[DFT (PBEsol)] PbCs2Se3 [C2/m], at 6 GPa: atomic volume = 30.4 Å^3/atom
[PET-OMAD-S (machine-learned potential)] Pb6SSe2Te3 [C2/m]: atomic volume = 30.4 Å^3/atom
[DFT (PBEsol)] GaInScN3 [P3m1], -0.8% biaxial strain in the (10-10) plane: atomic volume = 10.9 Å^3/atom
[DFT (PBE)] SnGeSi [P3m1], -1.2% uniaxial strain along [0001]: atomic volume = 26.4 Å^3/atom
[PET-OMat-S (machine-learned potential)] scheelite-type calcium molybdate: atomic volume = 13.4 Å^3/atom; vs expt.: volume 12.98 Å³/atom (diffraction)
[PET-OMat-S (machine-learned potential)] Ni3Co3FeGe [P4mm], -3.6% uniaxial strain along [100]: atomic volume = 11.1 Å^3/atom
[PET-OMat-S (machine-learned potential)] NaBiSe2 [Fd-3m]: atomic volume = 27.5 Å^3/atom
[SevenNet-l3i5+D3(BJ) (machine-learned potential)] YAlN2 [P3m1]: atomic volume = 14.2 Å^3/atom
[SevenNet-l3i5 (machine-learned potential)] rock salt tin telluride [Fm-3m], at 3 GPa: atomic volume = 30.8 Å^3/atom; vs expt.: SnTe (Fm-3m) at ambient pressure: volume 31.45 Å³/atom (diffraction)
[r2SCAN meta-GGA] ZrTiO4 [R-3m]: atomic volume = 10.1 Å^3/atom
[DFT (PBE)] Fe4TmC4 [P42/nmc]: atomic volume = 8.9 Å^3/atom
[DFT (PBEsol)] D019 InTi3: atomic volume = 17.4 Å^3/atom